We ran rev-vdW-DF2 on trigonal Pt5S7Se3 [P3m1] (P3m1-type order, 30% pairs of dissimilar atoms) and found that its calculated energy gap is 0.00 eV.

We ran revPBE on tetragonal Cu2FeGeS4 [I-42m] and found that its calculated energy gap is 0.00 eV.

We ran HSEsol on TiGeO4 [P21/c] and found that its calculated energy gap is 3.03 eV.

When tetragonal HfNbC2 [P4/mmm] ((001)-plane biaxial strain: +4.5%, cell clamped out of plane) is calculated with PBE, the calculated energy gap is 0.00 eV.

When monoclinic FeCo3B4 [Pm] (uniaxial [001] strain of +1%) is calculated with PBE, the calculated energy gap is 0.00 eV.

When monoclinic RbBSe3 [P21/c] is calculated with PBE, the calculated energy gap is 1.56 eV.

As measured, SnSe (Pnma) has a band gap of 0.9 eV (orthorhombic GeS type). We ran GW (G0W0@PBE) on α-SnSe and found that its calculated energy gap is 0.80 eV.

When a 2D sheet of SnSSe is calculated with HSE06@PBE, the calculated energy gap is 0.75 eV.